According to rev-vdW-DF2, a neutral vacancy on the hafnium sublattice (site 1 of 3) in CHf$_3$N$_5$Zr$_3$ (space group P3m1, No. 156) (36-atom cell, from the pure elements) (remark: doubtful: it includes the strain energy of another functional's geometry) has an E$_{form}$ of 3.57 eV.
According to vdW-DF2, IrV$_5$ (010) (space group Cmmm, No. 65) (12.5 Å film) (remark: doubtful: it includes the strain energy of another functional's geometry) has a surface energy γ of 2.63 J/m².
According to PBEsol, Al substituting for Ge in Mn2Co3Ge (space group P-3m1) (1 in 6) has a substitutional energy of -0.41 eV.
According to PBEsol, substitutional germanium on the tantalum site in β-Li$_3$O$_4$Ta (space group C2/c, No. 15) (1 in 4) has a substitutional energy of 6.56 eV.
At the r²SCAN level, a neutral Ge vacancy (next to 1 Si and 3 Sn) in SnGe4Si9 (space group R3m) (42-atom cell) shows a density of states N(E) averaged over approximately E$_F$ ± 0.4 eV of 0.120 states/eV per atom.
According to PBEsol, CaMn$_2$NP (space group Cmcm, No. 63) has a V/N of 12.3 Å3/atom.
According to r²SCAN+SOC, a neutral vacancy on the gold sublattice in AuCu$_2$InS$_4$ (space group I-42m, No. 121) (32-atom cell, from the pure elements) has an E$_{form}$ of 0.91 eV.
According to r²SCAN+D4, AlAs$_6$GaIn$_4$ (space group Pm, No. 6) has a computed maximum bandgap in the neighbourhood of the Fermi energy of 0.369 eV and a computed occupied-unoccupied gap of 0.369 eV.
At the WC level, orthorhombic CsIO$_4$ (001) (space group Pnma, No. 62) (7.2 Å film) shows an electron affinity χ of 3.69 eV.
At the rMS-RPBEl level, a (100) film of Ta4W (about 7 Å thick ({210} on the underlying cubic axes)) shows a density of states N(E) averaged over approximately E$_F$ ± 0.2 eV of 0.941 states/eV per atom.
At the r²SCAN level, Rb substituting for K in KH3O2 (space group P21/c) (1 in 8) shows a substitutional energy of 0.09 eV.
According to PET-OMAD-S (machine-learned potential), ordered Hf$_{0.5}$Zr$_{0.5}$Ge (space group Pmc2$_1$, No. 26) has an incompressibility of 124 GPa.
At the PBEsol level, TiAgAl2 (space group I-4m2) shows a lowest optical phonon frequency at Γ (imaginary shown as negative) of 156.2 cm-1.
At the HSE06 level, ordered InTe$_{0.25}$S$_{0.75}$ (space group Pm, No. 6) (remark: doubtful: it includes the strain energy of another functional's geometry) shows a heat of formation of -0.51 eV/atom.
According to r²SCAN, a neutral vacancy on the nickel sublattice in Co$_3$Ge$_6$Ni$_3$Zr (space group P31m, No. 157) (39-atom cell, from the pure elements) has an E$_{form}$ of 0.80 eV.
At the HSE06 level, AsGa (space group P4$_2$/mnm, No. 136) shows a computed maximum bandgap in the neighbourhood of the Fermi energy of 1.329 eV and a computed occupied-unoccupied gap of 1.329 eV. Measurements on AsGa (phase not stated) find a band gap of 1.43 eV (E0 gap).
At the HSE06 level, CaHfO$_8$V$_2$ (100) (space group I-4m2, No. 119) (10.5 Å film) shows an average nearest-neighbor distance of 1.781 Å, a slab thickness d between the centres of the outermost atoms of 9.600 Å and a shortest nearest-neighbor distance of 1.618 Å.
According to r²SCAN, ordered Ba$_{0.5}$Sr$_{0.5}$Te (11-20) (space group R3m, No. 160) (9.4 Å film) has a surface energy γ of 0.53 J/m².
At the mBEEF level, a neutral Sr-on-Pb antisite in SrPb2O2Cl2 (space group C2/m) (28-atom cell, from the pure elements) (remark: doubtful: it includes the strain energy of another functional's geometry) shows an E$_{form}$ of -3.92 eV.
According to r²SCAN-L, Cr$_2$MnV (100) (space group I4/mmm, No. 139) (8.0 Å film) (remark: doubtful: it includes the strain energy of another functional's geometry) has a surface energy γ of 3.19 J/m².
According to HSE06, LiO$_6$Si$_2$Ti pyroxene (001) (5.0 Å film) has a computed electronic band gap of 2.19 eV.
At the HSE06+BSE level, F$_6$GeSr (space group P312, No. 149) shows a binding energy E$_{bind}$ of the lowest momentum-direct exciton of 2.738 eV, an optical gap (lowest bright exciton) of 6.588 eV and a refractive index at 589 nm including excitonic effects of 1.436.
At the MEAM (force field) level, CoFe$_{14}$Ni (space group I4/mmm, No. 139) shows an incompressibility of 180 GPa.
At the PET-OMat-S (machine-learned potential) level, Zr3Se (space group I-4) shows an incompressibility of 108 GPa.
According to PBEsol, GaLa$_2$Te (001) (space group Cmcm, No. 63) (4.4 Å film) has a vacuum work function of 2.67 eV.
According to r²SCAN, Fe$_2$InNb (110) (space group Fm-3m, No. 225) (6.4 Å film) has a magnetic moment per atom of 1.12 μ_B/atom.
According to LDA, CdMgTe$_3$Zn (010) (space group Imm2, No. 44) (4.5 Å film) has an electron affinity χ of 3.40 eV.
According to r²SCAN, AuFe$_2$Rh (100) (space group I4/mmm, No. 139) (7.6 Å film) has a density of states N(E) averaged over approximately E$_F$ ± 0.2 eV of 0.792 states/eV per atom, a spin polarization around the Fermi energy of -69.23 % and a largest on-site spin moment of 3.297 μ_B.
At the r²SCAN level, Fe4Pt3Pd (space group P4/mmm) shows an a of 5.463 Å and a unit-cell parameter c of 3.715 Å.
At the PET-OMat-S (machine-learned potential) level, a neutral palladium-on-yttrium antisite in Pd$_9$TiY$_2$ (space group P4/mmm, No. 123) (24-atom cell, from the pure elements) shows an E$_{form}$ of 3.46 eV.
According to DD-RSH-CAM, m-LaNbO$_4$ has a computed maximum bandgap in the neighbourhood of the Fermi energy of 6.631 eV and a computed occupied-unoccupied gap of 6.631 eV. In the lab, it shows an optical gap of 4.35 eV (from a fit that allows for excitons, at an unstated temperature, by diffuse reflectance, on a powder).
According to PBEsol+SOC, substitutional nickel on the cobalt site in Ca$_3$CoO$_6$Sc (space group R-3c, No. 167) (1 in 4) has a total spin magnetic moment of the cell of 1.002 μ_B, a largest on-site spin moment of 0.711 μ_B and a maximum absolute m$_{orb}$ over all atomic sites of 0.043 μ_B.